Simulation summary

We ran DFT-PBE on Pb5Si2Sn in P3m1 (at 6 GPa) and found that its V/N is 31.7 Å^3/atom.

When HfO6SnSr2 in I4/m is calculated with DFT-PBEsol, the V/N is 13.4 Å^3/atom.

When Fe2Ni3Pt3 in Pmmm is calculated with MACE-MPA-0 (machine-learned potential), the V/N is 13.2 Å^3/atom.

We ran PET-OMAD-S+D3(BJ) (machine-learned potential) on Mo2Si6W in C222 (+1.6% uniaxial strain along [010]) and found that its V/N is 13.0 Å^3/atom.

We ran DFT-PBEsol on Mg6O7Zn in R-3m (+2% uniaxial strain along [11-20]) and found that its V/N is 9.5 Å^3/atom.

In the lab, MnSb (P63/mmc) shows a volume of 21.57 Å³/atom (diffraction). We ran DFT-PBE on NiAs-type MnSb in P6_3/mmc and found that its V/N is 20.4 Å^3/atom.

When C4Hf3Nb3 in P3m1 is calculated with DFT-PBEsol, the V/N is 14.0 Å^3/atom.

We ran PET-OMat-S (machine-learned potential) on Ti2IrCu in P21/m and found that its V/N is 15.0 Å^3/atom.